Be2Si [Fm-3m], under biaxial strain of +1% in the (001) plane | GGA-PBEsol | ρ_calc 2.093 g cm⁻³ | mean nearest-neighbour (NN) spacing 2.282 Å | shortest bond length from Si to its first coordination sphere 2.282 Å | distance from Si to its farthest first-shell neighbor 2.282 Å | strain component in the direction normal to (001) -1.258 %
ReMoO6 [P4/mmm], external pressure of 2.5 GPa | SCAN | mean density of states in a window of roughly ±0.2 eV centred on EF 0.156 states/eV per atom
HfSeTe, sheet, on the lattice of WSeTe | GGA-PBEsol | mean density of states in a window of roughly ±0.2 eV centred on EF 0.945 states/eV per atom
ordered Ti0.5Zr0.5O2 [Cmmm], lattice fixed to that of HfZrO4 | GW (G0W0 from LDA) | calculated VBM–CBM gap 3.21 eV; vs experimental value: unstrained Ti0.5Zr0.5O2 (alloy, Pbcn): band gap = 3.65 eV (diffuse reflectance at room temperature)
B2 AuZn, external pressure of 15 GPa | PET-MAD-S 1.6 (machine-learned potential) | atomic volume 14.1 A^3/atom; vs experimental value: AuZn (Pm-3m) at ambient pressure: volume = 15.58 Å³/atom (diffraction)
Pb2BiTaO6 [Pmm2] | r²SCAN (remark: doubtful: it includes the strain energy of another functional's geometry) | formation energy per atom -1.86 eV atom⁻¹
defect chalcopyrite mercury gallium selenide [I-4], under biaxial strain of -3% in the (110) plane | PBE+D3(BJ) | reciprocal of the direction-averaged inverse hole effective mass 0.229 m_e
PdRuSi [P-62m] | PET-OMat-S (machine-learned potential) | bulk modulus B0 201 GPa
MoPdSi [F-43m] | MACE-MPA-0 (machine-learned potential) | atomic volume 16.4 A^3/atom
cubic perovskite lead metastannate, external pressure of 2 GPa | revTPSS | calculated lowest direct bandgap 2.990 eV; vs experimental value: PbSnO3 (Fd-3m) at ambient pressure: band gap = 2.8 eV (powder, UV-vis diffuse reflectance)
LaIr3GeSi [P63/mmc] | r²SCAN (remark: doubtful: it includes the strain energy of another functional's geometry) | formation energy per atom -0.87 eV atom⁻¹
ordered Mg0.5Zn0.5SnO3 [R3], (11-20) in-plane biaxial strain of +3%, no out-of-plane cell relaxation | HSE06@PBE | calculated VBM–CBM gap 3.18 eV
Ti2CSi [R-3m], under biaxial strain of +1.6% in the (0001) plane | LAK | calculated VBM–CBM gap 0.00 eV
ordered Ge0.75Si0.25 [P-4m2], under biaxial strain of -3% in the (100) plane | GFN1-xTB (tight binding) | atomic volume 22.9 A^3/atom
NiCd [P-6m2] | GGA-PBE (remark: doubtful) | Fermi-surface average of vF 4.315 10⁵ m/s
Hf2Ti3CN4 [C2/m], under biaxial strain of +3% in the (100) plane | GGA-PBE | mean density of states in a window of roughly ±0.2 eV centred on EF 0.362 states/eV per atom
rhombohedral antimony, under biaxial strain of -1% in the (0001) plane | GGA-PBE | energy relative to the unstrained structure 1.842 meV/atom | mean biaxial stress (tension positive) -0.865 GPa
ZrNbMo2N4 [P2/m], under biaxial strain of -1.5% in the (001) plane | rev-vdW-DF2 | mean density of states in a window of roughly ±0.2 eV centred on EF 0.305 states/eV per atom
Cs2RbI3 [I4/mmm], under uniaxial strain of -1.5% in the [001] direction | GGA-PBEsol | lowest ω_opt(Γ) (< 0 if imaginary) 18.38 cm^-1
CeTe3, sheet, +1% biaxial strain in its plane | r2SCAN+rVV10 (remark: doubtful) | magnetization M 0.20 μB/atom
ordered Cd0.75Hg0.25S0.25Te0.75 [Pm], (100) in-plane biaxial strain of +1%, no out-of-plane cell relaxation | GGA-PBEsol | mean nearest-neighbour (NN) spacing 2.680 Å | shortest bond length from S to its first coordination sphere 2.533 Å | distance from S to its farthest first-shell neighbor 2.667 Å
In2GaSb3Se9, sheet | GGA-PBEsol (remark: doubtful) | ionisation energy 5.21 eV
NbBGe2 [R3m] | GGA-PBEsol | mean density of states in a window of roughly ±0.2 eV centred on EF 0.327 states/eV per atom | Fermi-surface average of vF 6.595 10⁵ m/s
Cu6FeGeS8 [F-43m], external pressure of 5 GPa | LDA (remark: doubtful) | maximum local spin moment 1.693 μB